- MoHgInF6 (space group P312): r2SCAN (remark: doubtful: two programs disagree under PBEsol) volume 20.8 Å³/atom
- La2RuPd (space group P4/mmm): mBEEF volume 23.1 Å³/atom
- Au2P2Se3O (space group Cm): r²SCAN+D3(BJ) volume 21.8 Å³/atom
- Cd3HgZn2Te5Se (space group Cm): HSEsol volume 30.8 Å³/atom
- Sc3HgGa2 (space group P4/mmm): r²SCAN+D3(BJ) volume 19.2 Å³/atom
- K2YO6I (space group Fm-3m), +3% biaxial strain in the (001) plane: LDA volume 14.6 Å³/atom
- In2GaAlSe4 (space group C2): r2SCAN volume 28.1 Å³/atom
- MgHfZnGa (space group Pmmm): MACE-MPA-0 (machine-learned potential) volume 17.7 Å³/atom
- orthorhombic Sb2Se3 (space group Pnma): HSE06+D3(BJ) volume 25.7 Å³/atom; vs lab value: volume = 27.09 Å³/atom (diffraction)
- MgSn2Se2Te (space group P3m1): r2SCAN volume 27.2 Å³/atom
- CsAlSi (space group P63/mmc): r²SCAN+D3(BJ) volume 32.3 Å³/atom
- K2Al2Se3Te (space group C2): PBEsol volume 30.0 Å³/atom